Computed values

Crystal	Space group	Case	measured	Method	Remark	Result
ordered Ta0.5Nb0.5P	P-6m2	at 3 GPa	-	r²SCAN+rVV10	-	computed E_gap 0.00 eV
Ta3Hf2N5	Amm2	-	-	r²SCAN	-	computed E_gap 0.00 eV
CaSrHf2O6	P4/mmm	at 2.5 GPa	-	optB88-vdW	-	atomic volume 13.5 Å^3/atom
Ta2NbN3	Pmc21	+0.5% biaxial strain in the (100) plane	-	PBE	-	near-Fermi-level density of states (DOS, window half-width ≈ 0.4 eV) 0.124 states/eV per atom; elastic strain energy 1.079 meV atom⁻¹; mean in-plane normal stress in the tension-positive convention 3.200 GPa
Sr2HfZrO6	Amm2	-	-	PET-OMat-S (machine-learned potential)	-	atomic volume 14.4 Å^3/atom
MgS (magnesium sulphide)	P63mc	-	-	r²SCAN+D4	-	computed E_g^dir 4.162 eV
Sn2SiC	Cm	-	-	r²SCAN	-	mean first-shell distance ⟨R⟩ for the Sn site 2.523 angstrom
Ba2ZnN2	I4/mmm	biaxially strained by -2% in the (100) plane	-	PBEsol	-	wavenumber of the lowest-lying optical phonon at the Brillouin zone centre (negative if imaginary) 58.43 cm-1
YTiO3	R-3c	-	YTiO3 (Pnma): saturation moment per atom = 0.166 μB (single crystal)	PBE	-	net spin moment 0.20 μB per atom
rhombohedral BTO	-	biaxially strained by +2% in the (0001) plane	unstrained BaTiO3 (tetragonal, P4mm): smallest direct gap = 3.05 eV (single crystal, 298 K, from k^2 extrapolation, optical absorption edge)	GW (G0W0@LDA)	-	computed E_g^dir 4.605 eV
LuCo9Si4	I4/mcm	-	-	PBE	-	net spin moment 0.35 μB per atom
1T-hafnium disulphide	-	biaxially strained by +3% in the (0001) plane	-	PET-OMAD-S+D3(BJ) (machine-learned potential)	-	atomic volume 21.1 Å^3/atom
Ir6GeSi2	P-62m	-	-	SCAN	doubtful: it includes the strain energy of another functional's geometry	ΔE_f -0.10 eV per atom
MoPtS4	P2/m	-	-	PET-OMat-S (machine-learned potential)	doubtful: it includes the strain energy of another functional's geometry	ΔE_f -0.31 eV per atom
Pt4AgCuIn2	P4/mmm	-3% uniaxial strain along [110]	-	MACE-MPA-0 (machine-learned potential)	-	elastic strain energy 8.572 meV atom⁻¹; uniaxial tensile stress (negative in compression) -5.902 GPa
CoNiPBr	P3m1	-	-	PBE	doubtful	near-Fermi-level density of states (DOS, window half-width ≈ 0.2 eV) 0.503 states/eV per atom; spin polarization near the Fermi level -19.17 %